formula	space group	system	expt.	functional	remark	heat of formation [eV per atom]
orthorhombic NbZr₂TaSi₄	Pmmm	-	-	GGA-PBEsol	doubtful: it includes the strain energy of another functional's geometry	-0.48
NiAg	R-3m	-	-	MACE-MPA-0 (machine-learned potential)	-	0.29
NiCo2Si3	P4/mmm	-	-	GGA-PBEsol	-	-0.49
Ta2O5	Cmmm	started as P2/m	Ta2O5 (phase not stated): formation enthalpy = -2090 kJ/mol, or -3.09 eV/atom (298 K)	r²SCAN	doubtful: it includes the strain energy of another functional's geometry	-3.07
hexagonal zinc sulphide	P6₃/mmc	-	ZnS (phase not stated): formation enthalpy = -206 kJ/mol (298 K)	PBE+D3(BJ)	doubtful: it includes the strain energy of another functional's geometry	-0.60
monoclinic W₄SSe₇	Pm	-	-	GGA-PBE	doubtful: it includes the strain energy of another functional's geometry	-0.56
TaNbC2	Pmmn	-	-	SevenNet-l3i5 (machine-learned potential)	-	-0.58
monoclinic CoPtIr₂Si₄	Pm	-	-	r²SCAN	doubtful: it includes the strain energy of another functional's geometry	-0.66
VTaO2Se2	Cmmm	-	-	BLYP	doubtful: it includes the strain energy of another functional's geometry	-1.48
Ta8C5	R-3m	-	-	GGA-PBE	-	-0.60
cubic PTO	Pm3̄m	Pmmm initial structure	PbTiO3 (P4mm): formation enthalpy = -1191 kJ/mol (single crystal, 298 K, Knudsen effusion mass spectrometry with DSC heat capacities)	GGA-PBE	-	-2.27
HfWN	Cmmm	-	-	GGA-PBE	-	-0.65